r²SCAN+rVV10 run on free-standing (01-11) film of 2 cation layers cut from hexagonal (P-3m1) La2O3, bare slab, Miller indices for a 3.9 × 3.9 × 6.1 Å cell (remark: the same calculation in HSE06 missed its lab check; the k-mesh can miss a band edge) finished: ionisation energy (from the bulk band edge, mean of both faces) = 5.22 eV
DFT-r2SCAN run on Ir (Fm-3m), free-standing 1.36 nm thick (110) film, 10 atomic layers, 300 K, current along [001] (remark: not checked against measurements) finished: ballistic conductance per width = 20.5 G₀/nm, ballistic conductance per cross-sectional area = 1.16 ×10¹⁵ S/m², ratio to the bulk's ballistic conductance per area = 0.576, ratio to the bulk's conductivity (at the same constant relaxation time) = 0.283
rev-vdW-DF2 run on EtSH adsorbed on bare β-Mo2N(001), 0.69 intact molecules per nm² (remark: the same calculation in r2SCAN+rVV10 missed its lab check; the surface is metastable, as it has a lower form; at best metastable, as a reacted form is lower in r2SCAN+rVV10) finished: adsorption energy (negative if bound) = -1.23 eV
r²SCAN+rVV10 run on pseudomorphic Mo on Os(0001) finished: lower principal misfit strain (positive if stretched) (against its own bcc (110)) = -13.1 %, higher principal misfit strain (positive if stretched) (against its own bcc (110)) = 6.4 %, biaxial misfit strain (positive if stretched) (against fcc (111) at the same volume per atom) = -2.5 %
ωB97M-V//ωB97X-D3(BJ) run on product complex of the gas-phase reaction WF6 + Si(OH)(CH3)(OSiH3)2 → W(OSi(CH3)(OSiH3)2)F5 + HF, singlet; second reactant: a molecular model of a silanol beside a methyl; surface modeled: a low-k organosilicate (remark: not checked against measurements) finished: enthalpy at 298 K relative to the separated reactants = -48.1 kJ/mol
rev-vdW-DF2 run on atomic H adsorbed on Si-terminated C54-TiSi2(111) precovered with 15.4 Si per nm², 1.82 nm² cell (remark: the surface itself rearranges; the layer rearranges into a lower form than its reference; the layer is metastable) finished: shortest bond from adsorbate H to surface Si = 1.50 Å
transition-state theory on rev-vdW-DF2//r²SCAN+rVV10 run on α-cristobalite SiO2(101) with 4.9 single silanols per nm², reaction O-SiCl3* + NH3 → O-SiCl2(NH2)* + HCl (co-reactant's ligand exchange; following O-H* + SiCl4 → O-SiCl3* + HCl; the grafted Si is bonded to one O of the surface), 1.63 nm² cell (remark: r2SCAN+rVV10 missed its lab check on barriers; the products lie above the transition state) finished: log10 of the rate of crossing the barrier in s⁻¹ (from the gas at 1 Torr, per free site, 100 °C) = 2.8, log10 of the rate of crossing the barrier in s⁻¹ (from the gas at 1 Torr, per free site, 200 °C) = 2.9, log10 of the rate of crossing the barrier in s⁻¹ (from the gas at 1 Torr, per free site, 300 °C) = 2.9, log10 of the rate of crossing the barrier in s⁻¹ (from the gas at 1 Torr, per free site, 400 °C) = 3.0, log10 of the rate constant of crossing the barrier in s⁻¹ (from the adsorbed state, 100 °C) = 4.6, log10 of the rate constant of crossing the barrier in s⁻¹ (from the adsorbed state, 200 °C) = 6.4
harmonic transition-state theory on rev-vdW-DF2 run on reaction HI* + O* → OH* + I* on Al-terminated γ-TiAl(110) (remark: this method missed its lab check on barriers) finished: log10 of the forward rate constant in s⁻¹ (200 °C, per site at unit coverages) = 11.1, log10 of the forward rate constant in s⁻¹ (300 °C, per site at unit coverages) = 11.2, log10 of the forward rate constant in s⁻¹ (400 °C, per site at unit coverages) = 11.3
PBEsol ΔSCF on r²SCAN+rVV10 geometries run on bare Cu(111), F atom (bonded to C; one of 4 alike) of intact adsorbed C2F4, coverage 1.14 per nm² (remark: its lab check passed, but had no case like this) finished: core-level F 1s binding energy (from the Fermi level, calibrated to one measured line) = 685.64 eV
rev-vdW-DF2 run on reaction H2* → 2 H* on Si-terminated tetragonal MoSi2(112) precovered with 14.5 O per nm², 1.24 nm² of surface per periodic cell (remark: this method missed its lab check on clean surfaces' barriers; the layer has a lower arrangement that the search missed; the surface itself rearranges; may include a further rebuilding of the surface) finished: energy of the transition state relative to the gas-phase reactant = 1.00 eV
DFT-PBEsol run on La_Zr defect in an MIM stack of orthorhombic Hf0.5Zr0.5O2 between TiN(111) electrodes with an excess of 5.6 O/nm², 2.9 Å from the outer electrode plane, interface 2, nearest neighbours 6 O, 6.3×10¹³ per cm² (remark: one site in one model) finished: number of Bader electrons that the electrode gains from the defect = -0.34, Bader charge of the La atom = 2.04 e
harmonic transition-state theory on r²SCAN+rVV10//rev-vdW-DF2 run on the reaction H2O* → OH* + H* on Si-terminated CoSi2(111) precovered with 5.4 SiCl per nm², 1.12 nm² cell (remark: the same calculation in rev-vdW-DF2 missed its lab check on clean surfaces' barriers; any barrier to entering the layer is left out) finished: log10 of the reaction probability per collision from the gas (300 °C, if the layer doesn't block it) = -0.7
r²SCAN ΔSCF run on TiN(001)/a-Al2O3/TiN(001) (+5.2 O/nm²), O atom (bonded to 1 H at 1.00 Å and 3 Al at 1.91 to 2.09 Å; bonded to the added H; 3.5 Å into the amorphous Al2O3 from the electrode's outer plane) at interstitial H (2.5 Å into the amorphous Al2O3 from the electrode's outer plane) in a stack (remark: atoms' shifts narrowly missed their lab check; one small model of the interface; the stack has a lower, rebuilt form; the shift's zero is unsure by a few tenths of an eV) finished: core-level O 1s binding-energy shift (relative to the mean line 3 to 5.5 Å from the metal in the amorphous Al2O3 without the defect) = 1.13 eV
DD-RSH-CAM run on ZnO (zinc(II) oxide), substitutional Cu impurity at the Zn site (remark: this method missed its lab check on levels) finished: zero phonon line (electron capture at charge +1) = 3.36 eV, relaxation energy (electron capture at charge +1) = 0.85 eV, mean phonon energy (electron capture at charge +1) = 66 meV, lower bound on the Huang Rhys factor (electron capture at charge +1) = 13.0, classical barrier to nonradiative capture (electron capture at charge +1) = 1.85 eV, emission peak if radiative (electron capture at charge +1) = 2.51 eV
DFT-PBEsol run on Sr2SnO4 (distrontium stannate) (P42/ncm) (remark: this method missed its lab check) finished: computed band gap = 2.92 eV [observed: Sr2SnO4 (Cmce): optical gap = 4.6 eV (roughly, at an unstated temperature, by optical absorption)]
CCSD(T)//ωB97X-D3(BJ) run on gaseous P(OEt), name: ethoxophosphorus (remark: not checked against measurements) finished: vertical ionization energy = 8.09 eV, adiabatic ionization energy = 7.74 eV, vertical electron affinity = 0.52 eV, adiabatic electron affinity = 0.66 eV, anion vertical detachment energy = 0.77 eV
r²SCAN+rVV10//rev-vdW-DF2 run on the reaction SiH3SiH* → SiH3* + SiH* on Si-terminated NiSi2(111) (remark: not checked against measurements) finished: reaction energy (each species adsorbed separately) = -0.32 eV
PBE0-D3(BJ)//ωB97X-D3(BJ) (ωB97X-V for some structures) run on gas-phase oxidative addition Ru(PhEt) + CH3OH → RuH(CH3O)(PhEt), PhEt: ethylbenzene (remark: the same calculation in ωB97M-V missed its lab check on activation energies) finished: activation enthalpy at 298 K (from separated reactants, triplet path) = 23.3 kJ/mol
B3LYP-D4/C-PCM run on second TS of Si-N bond scission by H3PO4 in aqueous solution (Si(NH2)2F-NHSiH3 cluster model of silicon nitride), no further explicit waters, etchant at 1 mol/L, associative path; at this point: H transfer finished: Si-N distance (bond to the leaving group) = 1.806 Å, magnitude of the imaginary frequency = 1077 cm-1
HSE06-D3(BJ)//r²SCAN+rVV10 run on H-covered AlN(000-1) surface, reaction Ga(CH3)3(g) + H* → Ga(CH3)2* + CH4(g) (exchange with a surface group; the molecule's C atom bonds to the surface group's H atom, and the rest of the molecule stays on the surface) at a surface N atom, 75% H coverage of the top-layer atoms, lateral cell area 1.00 nm² (remark: not checked against measurements) finished: activation barrier (from the adsorbed state) = 1.51 eV, transition-state energy (relative to the separated reactants) = -0.41 eV, reverse barrier (from the adsorbed products) = 0.67 eV
LAK + Landauer transport run on the Σ41 (338)[1-10] symmetric tilt grain boundary in bcc Nb (remark: the same calculation in r2SCAN missed its lab check) finished: specific resistance = 0.661 fΩ m², mean electron reflection probability = 55.3 %, Landauer conductance per area = 0.8361 ×10¹⁵ S/m²
PBEsol + non-self-consistent spin-orbit coupling on rescaled r²SCAN geometries run on WC (tungsten monocarbide) (P-6m2), unsupported Ø 0.61 nm nanowire with [0001] axial orientation, made, wire stoichiometry W4C4, 8 atoms in the 1D unit cell, temperature 300 K, axial current flow (remark: not checked against measurements; partly reconstructed from the ideal cut; functionals differ widely on its moments; run without spin, though it may be magnetic) finished: ballistic conductance = 3.90 G₀, ballistic conductance per cross-sectional area = 1.04 ×10¹⁵ S/m², ratio to the bulk's ballistic conductance per area = 4.34, ratio to the bulk's conductivity (at the same constant relaxation time) = 5.35
ωB97M-V//ωB97X-D3(BJ) run on gas-phase dissociative electron attachment e⁻ + Ge(NHMe)(NEtMe) → Ge(NHMe) + NEtMe⁻ (remark: not checked against measurements) finished: thermochemical threshold energy at 0 K = 2.43 eV
DFT-r2SCAN run on h-BN-like GaN with 25% La substitution on the cation sublattice, layers constrained to be planar, cell and ions relaxed to zero stress, single Ga36La12N48 SQS cell (remark: not checked against measurements) finished: lattice constant a = 3.486 Å, lattice constant c = 5.390 Å